{"compound": "AuNbTi(001) surface", "space_group": "P4/nmm", "system": "slab: large", "method": "RPBE", "adsorption energy of atomic hydrogen at the GGA-RPBE level [eV]": 0.18, "adsorption energy of atomic chlorine at the GGA-RPBE level [eV]": -0.83, "DFT-RPBE ΔΔE_ads(H − Cl) [eV]": 1.01}
{"compound": "Eu₂Ca₃C₃P₂(010) surface", "space_group": "Pnma", "method": "DFT (r2SCAN)", "remark": "on (010), N next to Ca and Eu, H to P", "final-state energy for NH₃ dissociation onto adjacent sites (r2SCAN) [eV]": -1.07}
{"compound": "WTa₃In₃KO₁₂", "space_group": "Cm", "method": "DFT (r2SCAN)", "maximum on-site magnetic moment [μ_B]": 0.07, "saturation magnetic polarisation Js [T]": 0.01, "absolute value of the spin polarization at EF [%]": 52, "E(lowest non-FM order) − E(FM) [meV per magnetic atom]": 4.8}
{"compound": "AlNiSc", "space_group": "Cmcm", "method": "DFT (r2SCAN)", "current spin polarization (I_maj − I_min)/(I_maj + I_min) [%]": 0.00, "minimum directional plasma frequency [eV]": 2.51, "ħω_p (largest principal component) [eV]": 4.39, "ρλ [10⁻¹⁶ Ω m²]": 13.5, "(ρλ)_min (best transport axis) [10⁻¹⁶ Ω m²]": 10.0, "ρλ figure of merit along the least favorable axis [10⁻¹⁶ Ω m²]": 26.9}
{"compound": "Nb₃LaO₆", "space_group": "P6₃22", "method": "hybrid DFT (HSE06)", "theoretical Eg^dir [eV]": 2.31}
{"compound": "Al₁₆GeAs₁₅", "space_group": "I4̄3m", "method": "DFT (r2SCAN)", "theoretical Eg [eV]": 0.00}
{"compound": "Ti₅Ge₃", "space_group": "P6₃/mcm", "method": "DFT (r2SCAN)", "formation enthalpy [eV per atom]": -0.75, "experiment": "formation enthalpy = -558 kJ/mol (give or take 0.052, by the third law with an estimated entropy, at 298 K, by Knudsen effusion mass spectrometry)"}
{"compound": "Mo2PtN", "space_group": "P63/mmc", "method": "DFT (r2SCAN)", "ρ [g/cm³]": 13.10, "ΔE vs. competing phases [meV/atom]": 150, "cohesive energy (E_coh) [eV per atom]": 5.73, "DOS at the Fermi level [per eV per atom]": 0.75}
{"compound": "W₃TiN₆", "space_group": "P6₃/mcm", "method": "DFT (r2SCAN)", "formation enthalpy [eV per atom]": -0.73}
{"compound": "CaAlO(BO3)", "space_group": "Ccc2", "method": "an estimate of Ce³⁺'s light (r2SCAN+U ΔSCF and a learned potential's force constants)", "estimated Ce³⁺ Stokes shift [eV]": 0.23, "est. emission FWHM per band (Ce³⁺ doublet, 300 K) [meV]": 196}
{"compound": "TiSrSiO₅", "space_group": "C2/c", "method": "DFT (r2SCAN)", "incompressibility [GPa]": 140}
{"compound": "PbNi₁₁Zr₃₆N₁₂", "space_group": "Pmm2", "method": "DFT (r2SCAN)", "ρ [g/cm³]": 7.27, "ΔE vs. competing phases [meV/atom]": 17, "cohesive energy (E_coh) [eV per atom]": 6.30, "DOS at the Fermi level [per eV per atom]": 0.54}
{"compound": "Be₂Si₂As₃P", "space_group": "C2", "method": "r2SCAN+rVV10", "formation enthalpy [eV per atom]": -0.33}
{"compound": "RuOF2", "space_group": "Cmmm", "method": "DFT (r2SCAN)", "formation enthalpy [eV per atom]": -1.63}
{"compound": "Ga2Te3", "space_group": "P42/mnm", "method": "r2SCAN with spin-orbit coupling", "proportion of Rashba-type spin texture at the CB edge calculated with r²SCAN [%]": 0.00, "valley splitting Δv of the valence band edge at the r²SCAN level [meV]": 0.000}
{"compound": "Li₆Si₂O₇", "space_group": "R3̄", "method": "DFT (r2SCAN)", "incompressibility [GPa]": 74}